Compound	Functional	Volume [Å³ per atom]	experiment
zinc-blende SrO	rigid-ion Morse (force field)	23	SrO (Fm-3m): volume = 17.18 Å³/atom (diffraction)